Computed values

TiFe (Pm-3m) (+2.4% biaxial strain in the (001) plane) was studied in DFT-PBEsol, where its density equals 6.692 g/cm³, its average nearest-neighbor distance ⟨d$_{NN}$⟩ equals 2.557 angstrom, its d$_{min}$(Fe–first shell) equals 2.557 angstrom, its distance from Fe to its farthest first-shell neighbor equals 2.557 angstrom and its perpendicular strain ε$_⊥$ along the (001) normal equals -1.078 %. When unstrained TiFe (CsCl type, Pm-3m) is measured, the density is 6.5 g/cm³. SiGeO4 (F-43m) was studied in GW (G0W0@PBE), where its calculated E$_g$ equals 7.32 eV. O6 Si1 Sn1 Zn2 (R3) ((0001)-plane biaxial strain: +2.4%) was studied in PBE0@PBE, where its calculated E$_g$ equals 4.59 eV. Mn2 S1 Te1 (Pm) (-0.75% [100] uniaxial strain) was studied in r²SCAN+rVV10, where its magnetic moment equals 0.00 μB per atom. Within DFT-PBEsol, beta-tridymite SiO$_2$ ((0001)-plane biaxial strain: +2%) is found to have an average in-plane stress (tensile positive) of 5.501 GPa. Within SevenNet-l3i5 (machine-learned potential), CsB3C5 (Amm2) is found to have a softest optical mode frequency at q = 0 (negative if unstable) of 52.76 cm⁻¹. Within PBE+D3(BJ), I2 Mg1 O2 Si1 (Pmm2) is found to have a density of 4.924 g/cm³, an average nearest-neighbor distance ⟨d$_{NN}$⟩ of 2.179 angstrom, an a-axis lattice constant of 3.459 angstrom, a b lattice parameter of 3.616 angstrom, a unit-cell edge length c of 9.118 angstrom and a mean distance between the silicon site and the 4 closest atoms of 1.906 angstrom. Within DFT-PBE, GaBAs2 (R3m) (at 12 GPa) (remark: doubtful: the gap is so narrow that the bands may be crossed or inverted) is found to have a calculated minimum direct band gap of 0.554 eV. Se2 Sn1 Ta1 Te2 (Cm) was studied in PET-OMat-S (machine-learned potential) (remark: doubtful: it includes the strain energy of another functional's geometry), where its formation enthalpy equals -0.31 eV/atom. Hg3 S5 Se1 Zn3 (P3m1) was studied in MACE-MPA-0 (machine-learned potential), where its volume per atom equals 24.0 Å³ per atom. Within PET-OMat-S (machine-learned potential), Co1 Pt2 Si4 V1 (Pm) is found to have a bulk modulus B$_0$ of 166 GPa. Pb2 S1 Se1 (R-3m) was studied in PET-OMat-S (machine-learned potential), where its volume per atom equals 28.5 Å³ per atom. Within DFT-PBEsol, Ti3Al (P63/mmc) (-2.25% biaxial strain in the (0001) plane) is found to have an a-axis lattice constant of 5.555 angstrom, a unit-cell edge length c of 4.658 angstrom, a density of 4.551 g/cm³, an average nearest-neighbor distance ⟨d$_{NN}$⟩ of 2.738 angstrom, a d$_{min}$(Ti–first shell) of 2.725 angstrom and a distance from Ti to its farthest first-shell neighbor of 2.845 angstrom. In the lab, unstrained Ti3Al (P63/mmc) shows a density of 4.2 g/cm³. In the lab, unstrained Ti3Al (α2 (D0_19), P63/mmc) shows a = 5.78, c = 4.647 Å. Within vdW-DF-cx, Co2 Fe5 Ni2 Pd1 (P4/mmm) is found to have an electronic density of states near the Fermi level (within about 0.2 eV) of 1.182 states/eV per atom, a spin polarisation near the Fermi level of -74.97 % and a maximum site-projected spin moment of 2.860 μ_B. Within DFT-PBEsol, TlInAsBr (Fmmm) (-1% biaxial strain in the (100) plane) is found to have a distance from As to its farthest first-shell neighbor of 2.651 angstrom and a perpendicular strain ε$_⊥$ along the (100) normal of 0.676 %. cubic perovskite PbSnO$_3$ (initialized in Pm-3m symmetry) was studied in GW (G0W0@PBE), where its calculated E$_g$ equals 2.22 eV. In the lab, PbSnO3 (Fd-3m) shows a band gap of 2.8 eV (powder, UV-vis diffuse reflectance). GeSi9C4 (Cm) was studied in DFT-r2SCAN, where its d$_{min}$(C–first shell) equals 1.896 angstrom and its distance from C to its farthest first-shell neighbor equals 2.053 angstrom. Within DFT-PBEsol, O2 Sc2 Se1 (I4/mmm) is found to have an electron effective mass of 2.91 m_0. Within revPBE, Zr4Co7Ge6 (Im-3m) (-0.5% uniaxial strain along [001]) is found to have a volume per atom of 14.6 Å³ per atom. Ba1 Ca1 O6 Zr2 (P4/mmm) was studied in MACE-MPA-0 (machine-learned potential), where its volume per atom equals 14.9 Å³ per atom. InScAsI (P-6m2) (at 3 GPa) was studied in vdW-DF-C09, where its volume per atom equals 27.9 Å³ per atom. Hg1 S1 (P6$_3$mc) (initial structure: P63mc, variant 1) was studied in r²SCAN+D3(BJ), where its volume per atom equals 25.8 Å³ per atom. Measurements on Hg1 S1 (F-43m) find a volume of 25.05 Å³/atom (diffraction). Within DFT-PBE, rhombohedral perovskite KNbO$_3$ ((0001)-plane biaxial strain: +0.8%) is found to have an energy difference ΔE with respect to the unstrained lattice of 1.087 meV per atom and an average in-plane stress (tensile positive) of 1.884 GPa. Within DFT-PBEsol, hexagonal GaInO$_3$ is found to have a low-frequency dielectric constant of 12.6.